Computed values

Q: What does PBEsol give for LuHf2NbO8 in I-4?
A: The computed band gap Eg is 3.32 eV.

Q: What does WC give for Au5Ag in P4/mmm (remark: doubtful)?
A: The DOS near EF (about ±0.2 eV) is 0.256 states/eV per atom.

Task: estimate the r2SCAN result for MgCd3S3Se in P3m1 (-2.4% biaxial strain in the (0001) plane) (remark: without LO-TO splitting).
Answer: highest optical phonon frequency at Γ 338 cm-1

Task: estimate the GAM result for Tl4As3Bi in P-43m.
Answer: E_f 0.22 eV per atom

Q: What does WC give for Ag2ZnGeS3Te in Cm (remark: doubtful: it includes the strain energy of another functional's geometry)?
A: The E_f is -0.28 eV per atom.

Task: estimate the HSE06 result for SrGeAs2O8 in C2/m.
Answer: V/N 13.3 Å^3/atom

Task: estimate the r2SCAN result for Cs2Rb2BeAsP in R3m.
Answer: static dielectric constant ε0 8.5

Task: estimate the SCAN+rVV10 result for Sr3AsBi in Pmmn.
Answer: E_f -1.17 eV per atom

Q: What does r2SCAN give for Ga5As2Sb3 in R3m?
A: The computed band gap Eg is 0.00 eV.

Q: What does MACE-MPA-0 (machine-learned potential) give for PtSbTe in Pmn21?
A: The E_f is -0.43 eV per atom.

Q: What does PBEsol give for InAl3Ga2N6 in Cm ((001) in-plane biaxial strain of -3%)?
A: The computed Eg (direct) is 2.505 eV.

Q: What does r2SCAN give for ScRu2P2 in I4/mmm?
A: The lattice parameter a is 3.989 Å, the c is 9.223 Å, the ρ is 6.992 g/cc and the mean nearest-neighbour (NN) spacing is 2.434 Å.

Task: estimate the r2SCAN result for ZnAs2 in Pna2_1.
Answer: computed Eg (direct) 1.412 eV
As measured, ZnAs2 (monoclinic, P21/c) has a band gap of 1.05 eV (exciton optical spectroscopy).

Q: What does HSE06 give for MoW3 in Immm ((010) in-plane biaxial strain of +2%)?
A: The DOS near EF (about ±0.2 eV) is 0.344 states/eV per atom, the mean carrier speed at the Fermi energy is 8.407 10⁵ m/s, the strain energy is 21.62 meV per atom and the direction-averaged in-plane stress σip (positive for tension) is 10.59 GPa.

Q: What does PET-OMat-S (machine-learned potential) give for RbYTe2 in R3m?
A: The min. optical phonon freq. at Γ (imag. as negative) is 57.63 cm-1.

Task: estimate the PBEsol result for BeHg6Se5Te2 in R3m (remark: without LO-TO splitting).
Answer: highest optical phonon frequency at Γ 507 cm-1

Q: What does r2SCAN give for alpha-Ga2O3 in R-3c ((10-10) in-plane biaxial strain of -2.4%)?
A: The V/N is 9.4 Å^3/atom.
In experiments on unstrained Ga2O3 (C2/m), the volume is 10.44 Å³/atom (273 K, diffraction).

Q: What does TM give for CaYPd4In2 in P-6m2?
A: The DOS near EF (about ±0.2 eV) is 0.526 states/eV per atom.

Task: estimate the PET-OMat-S (machine-learned potential) result for IrPt2 in Immm.
Answer: V/N 15.2 Å^3/atom

Q: What does PET-OMat-S (machine-learned potential) give for NbOsBi in F-43m (same cell size and shape as NbOsSb) (remark: without LO-TO splitting)?
A: The highest optical phonon frequency at Γ is 199 cm-1.

Q: What does HSE06 give for Sc3AlGeO8 in Cm?
A: The computed Eg (direct) is 5.291 eV.

Task: estimate the PBEsol result for SrLiN in I4mm (remark: without LO-TO splitting).
Answer: highest optical phonon frequency at Γ 588 cm-1

Q: What does r2SCAN give for KRhS2 in P-3m1?
A: The ρ is 4.230 g/cc, the mean nearest-neighbour (NN) spacing is 2.595 Å, the lattice parameter a is 3.657 Å, the c is 6.987 Å and the average distance from the K site to its 8 nearest neighbors is 3.229 Å.

Task: estimate the TPSS result for ZnCdS2 in P-4m2.
Answer: V/N 22.9 Å^3/atom

Task: estimate the r2SCAN result for LaInCu2O4 in P-3m1.
Answer: E_f -1.85 eV per atom

Task: estimate the HSE06 result for CaMgPt2Al in I-4m2.
Answer: compression modulus 94 GPa

Task: estimate the HSE06 result for MgIrZn2 in I4/mmm.
Answer: V/N 14.5 Å^3/atom

Task: estimate the vdW-DF3-opt1 result for PtNiB2 in Pmn2_1 (same cell size and shape as CoNiB2).
Answer: DOS near EF (about ±0.2 eV) 0.339 states/eV per atom

Q: What does MACE-MPA-0 (machine-learned potential) give for Cs2Li2TiTe4 in C222?
A: The V/N is 38.5 Å^3/atom.

Q: What does r2SCAN give for LaCuAlSi2 in I4mm?
A: The bulk resistivity at room temperature is 19.3 uOhm cm.

Task: estimate the PBEsol result for BaSr3N4Cl2 in P1.
Answer: V/N 20.1 Å^3/atom

Task: estimate the r²SCAN+D3(BJ) result for AlIn2Se2S2 in C2/m.
Answer: E_f -0.76 eV per atom